Calculated properties

formula, space group, case, theory, remark, result, observed
La2GeBr2, "P-3m1, No. 164", "neutral Br self-interstitial, vs. pure elements, 35 atoms/cell", HSE06+D3(BJ), doubtful: it includes the strain energy of another functional's geometry, defect formation enthalpy ΔHf -0.82 eV, -
Y3AsS2, "Immm, No. 71", "(100) slab, 5.9 Å thick film", DFT-r2SCAN, -, γ_surf 1.26 J/m2, -
ZrMo2ReS8, "Pmm2, No. 25", "Bi on the Mo site (site 2 of 2), substitution level 1/4", rVV10, -, density of states N(E) averaged over approximately EF ± 0.4 eV 0.434 states/eV per atom, -
BaCaSb, P4/nmm, "(101) surface, 12.9 Å film", DFT-r2SCAN, -, γ_surf 0.49 J/m2, -
Sr2ZnAl3, Cm, -, DFT-r2SCAN, -, density of states N(E) averaged over approximately EF ± 0.2 eV 0.379 states/eV per atom, -
Cs2ZnSi, "Cmcm, No. 63", "Ag on the Zn site, substitution level 1/8", DFT-HSE06, -, calculated max. energy gap near EF 0.965 eV; calculated HOMO-LUMO energy gap ΔEHL 0.000 eV, -
Ni3CuSn3, "Cm, No. 8", "(010) slab, 6.1 Å thick film", r2SCAN+rVV10, -, density of states N(E) averaged over approximately EF ± 0.2 eV 0.600 states/eV per atom, -
hexagonal LiO, P63/mmc, "Ag substituting for Li (site 2 of 2), 1 in 16", DFT-PBEsol, -, energy of substitution 5.84 eV, -
Ag13Al2Ga11O26, "P-1, No. 2", two solute atoms far from each other, r2SCAN+SOC, doubtful: it includes the strain energy of another functional's geometry, energy change ΔE on forming the pair from isolated defects -0.004 eV, -
MgPd4Sn2, "R-3m, No. 166", "(0001) slab, 7.2 Å thick film", DFT-r2SCAN, -, mean NN distance 2.627 angstrom; film thickness measured between the outermost atomic centers 5.063 angstrom; minimum interatomic distance 2.532 angstrom, -
Hf10PtSb5, C2, "neutral H interstitial, 32-atom cell", r2SCAN+SOC, -, density of states N(E) averaged over approximately EF ± 0.4 eV 0.556 states/eV per atom, -
Mg3Cd3S2Se4, "P3m1, No. 156", "Cl on the S site (next to 4 Mg), substitution level 1/8", PET-OMat-S (machine-learned potential), -, energy of substitution 0.18 eV, -
NbFeGe, Pnma, "(001) surface, 10.5 Å film", DFT-r2SCAN, -, γ_surf 1.58 J/m2, -
CaNiSb2, "P4/nmm, No. 129", "(100) slab, 6.5 Å thick film", DFT-r2SCAN, -, density of states N(E) averaged over approximately EF ± 0.2 eV 0.702 states/eV per atom, -
monoclinic europium(II) iodide, -, -, HISS, -, net spin moment 2.33 μB/atom, -
SrCuTaS4, "P21/m, No. 11", "(100) slab, 11.1 Å thick film", DFT-PBEsol, -, electron affinity 5.09 eV, -
Sc2Pt9Bi, "P4/mmm, No. 123", -, DFT-HSE06, -, density of states N(E) averaged over approximately EF ± 0.4 eV 0.384 states/eV per atom, -
KRh2P2, "I4/mmm, No. 139", -, DFT-r2SCAN, -, average volume per atom 20.0 Å^3/atom, volume 19.59 Å³/atom (diffraction)
Hf6In5Sb, "Cmmm, No. 65", "Tl on the In site (site 2 of 3), substitution level 1/15", DFT (LDA), doubtful: it includes the strain energy of another functional's geometry, energy of substitution 0.51 eV, -
HfTi4MoN6, "C2/m, No. 12", -, DFT-r2SCAN, -, minimum interatomic distance 2.063 angstrom, -
YRhPO, "P4/nmm, No. 129", "(100) slab, 5.9 Å thick film", DFT-r2SCAN, -, work function φ 4.11 eV, -
Hf6AgSb2, "P-62m, No. 189", "(10-10) slab, 6.7 Å thick film", DFT-HSE06, -, work function φ 4.09 eV, -
IrRh5Pt4, "P4/mmm, No. 123", -, DFT-HSE06, doubtful: it includes the strain energy of another functional's geometry, formation energy from the elements -0.03 eV per atom, -
Y4FeZn3, P4/mmm, "neutral Zn-on-Fe antisite, 32-atom cell, from the pure elements", DFT-PBEsol, -, defect formation enthalpy ΔHf -1.11 eV, -
YAuSi, "P-62m, No. 189", "(10-10) slab, 6.0 Å thick film", TM, -, work function φ 3.18 eV, -
Cd2Zn4SeTe5, "P1, No. 1", "Sb on the Zn site (site 1 of 4), substitution level 1/8", rev-vdW-DF2, -, energy of substitution 2.17 eV, -
Ti2Nb2In, "C2/m, No. 12", "(110) slab, 12.7 Å thick film", DFT-r2SCAN, -, density of states N(E) averaged over approximately EF ± 0.2 eV 1.237 states/eV per atom, -
LuInI6, C2, "sheet, 1 layer", mBEEF, -, E_vac − E_VBM 7.03 eV, -
Rb2PdH2, I4/mmm, "(110) surface, 9.0 Å film", DFT-PBEsol, -, E_vac − E_VBM 3.23 eV, -
SrBi2O4, "R-3m, No. 166", "Pb on the Bi site, substitution level 1/8", TASK, -, net magnetic moment of the simulation cell (spin only) 1 μ_B; largest atomic spin magnetic moment 0.171 μ_B, -
low-temperature orthorhombic sodium cyanide, "Pmmn, No. 59", "(001) slab, 14.6 Å thick film", DFT-HSE06, -, mean NN distance 1.591 angstrom; film thickness measured between the outermost atomic centers 13.18 angstrom; minimum interatomic distance 1.164 angstrom, -
B4Si4Ge4As3P, "P2, No. 3", -, PET-OMat-S (machine-learned potential), -, bulk elastic modulus 100 GPa, -